In₆Ga₂BAl₃Sb₁₂ (P1) was studied in GGA-PBEsol, where its energy of mixing from In2GaAlSb4 and In2BAlSb4 in the Cm structure equals -1.855 meV/atom. Within GGA-PBE, a (100) slab of ordered W₀.₅Mo₀.₅Si₂ (C2/m) (8.1 Å thick film) is found to have a mean distance to the nearest neighbour of 2.562 Å, a distance between the film's outermost nuclei of 6.235 Å and a shortest distance between two atoms of 2.529 Å. A 2D sheet of ordered InSe₀.₅S₀.₅ (Cm) (1L) was studied in HSE06@PBE, where its electron affinity equals 4.18 eV. A (110) slab of intermetallic LiMg₂Pt (Fm3̄m) (6.8 Å thick film) was studied in GGA-PBEsol, where its calculated band gap equals 0.00 eV. A (100) slab of scandium indium oxide ScInO₃ (C2/m) (5.8 Å thick film) was studied in GGA-PBE, where its electron affinity equals 3.91 eV. Within PET-OMAD-S (machine-learned potential), Cd₃Hg₃S₃Te₂Se (P31m) is found to have a bulk modulus of 49 GPa. Within PET-OMat-S+D3(BJ) (machine-learned potential), CdI2-type HfSe₂ is found to have a volume of 24.3 Å³ per atom. Measurements on bulk CaSi2 (6-layer polytype, R-3m) find a band gap of 0 eV (metallic, no gap). Within GGA-PBE, the (11-20) surface of 6R-CaSi2 (R-3m) (5.8 Å film) is found to have a calculated band gap of 0.00 eV. In experiments on Co2MnGa (Fm-3m), a = 5.767 Å (Heusler). Within GGA-PBEsol, Heusler Co2MnGa (Fm-3m) is found to have a lattice constant a of 5.656 Å, a density of 8.905 g/cm³, a mean distance to the nearest neighbour of 2.449 Å and a shortest distance between two atoms of 2.449 Å. Within r²SCAN, a (001) film of NbC (about 9 Å thick) is found to have a density of states within about 0.2 eV of the Fermi level of 0.375 states/eV per atom. Within r²SCAN, the (100) surface of HfThSi2O8 (I-4m2) (3.4 Å film) is found to have an electron affinity of 3.00 eV. TiSn₂SSe₅ (Cm) was studied in PBE+D3(BJ), where its formation energy equals -0.58 eV per atom. A slab model of the (111) surface of Au (roughly 12 angstroms thick) was studied in r²SCAN, where its density of states within about 0.2 eV of the Fermi level equals 0.279 states/eV per atom. The (010) surface of Na3AlGeSe (Ima2) (13.8 Å film) was studied in PET-OMat-S (machine-learned potential), where its surface energy equals 0.23 J/m². A (010) slab of Al₆P₂As₃Sb (Cm) (12.1 Å thick film) was studied in PW91 (remark: doubtful: it includes the strain energy of another functional's geometry), where its surface energy equals 0.68 J/m². A (001) slab of B19 TiPt (Pmma) (14.5 Å thick film) was studied in r²SCAN, where its work function equals 3.91 eV. Within PBE+D3(BJ), a (112̄0) slab of ordered AgCl₀.₅Br₀.₅ (R3̄m) (5.9 Å thick film) is found to have an electron affinity of 4.53 eV. Within r²SCAN+D3(BJ), V substituting for Hf (next to 3 S and 3 Se) in Hf2ZrS5Se (P3m1) (12.5% V) is found to have a net spin moment of the cell of 1 μB and a largest spin moment on one atom of 1.463 μB. Within GGA-PBEsol, Mg substituting for Cu in sulvanite-type Cu3TaS4 (P-43m) (1 in 12) is found to have a lattice constant a of 5.461 Å, a mean distance from the doped site to its 4 nearest neighbours of 2.461 Å and a change in volume per atom of 2.582 %. Within HSEsol, a 2D sheet of cadmium titanium chloride CdTiCl₆ (C2) (1L) is found to have an ionization energy of 8.76 eV. Within SCAN, a (001) slab of tetragonal scheelite BiVO₄ (I4₁/a) (8.7 Å thick film) is found to have an ionization energy of 7.52 eV. intermetallic AuAg (R3̄m) was studied in EAM (force field), where its volume equals 16.8 Å³ per atom. A neutral Mo-on-W antisite (site 2 of 2) in W3MoS8 (P-6m2) (36-atom cell, from the pure elements) was studied in PET-OMAD-S (machine-learned potential) (remark: doubtful: it includes the strain energy of another functional's geometry), where its formation energy equals -0.22 eV. O substituting for N (site 5 of 8) in SiGe5N8 (Pm) (1 in 16) was studied in GGA-PBE (remark: doubtful), where its net spin moment of the cell equals 0.095 μB and its largest spin moment on one atom equals 0.008 μB. A (001) slab of anatase HfO₂ (5.3 Å thick film) was studied in GGA-PBE, where its ionization energy equals 5.85 eV. Within GGA-PBE, the (010) surface of NiCu2 (Immm) (8.8 Å film) is found to have a calculated band gap of 0.00 eV. Within PET-OMAD-S (machine-learned potential), Hf₃TiCN₃ (R3m) is found to have a formation energy of -1.72 eV per atom. A 2D sheet of indium sulfide InS was studied in r²SCAN, where its ionization energy equals 6.00 eV. Within GGA-PBE, a neutral Ti interstitial in HfZr2TiO8 (I-42m) (24-atom cell) is found to have a largest shift of a host atom of 0.226 Å. Ta4NbWC2N4 (Imm2) was studied in revPBE (remark: doubtful: it includes the strain energy of another functional's geometry), where its formation energy equals -0.73 eV per atom. Within GGA-PBE, the (001) surface of Ni3In2Sb2 (C2/m) (5.1 Å film) is found to have a density of states within about 0.2 eV of the Fermi level of 0.614 states/eV per atom. The (001) surface of FeCo2 (Cmcm) (10.2 Å film) was studied in r²SCAN, where its density of states within about 0.2 eV of the Fermi level equals 0.816 states/eV per atom, its spin polarisation near the Fermi level equals -68.75 % and its largest spin moment on one atom equals 3.003 μB.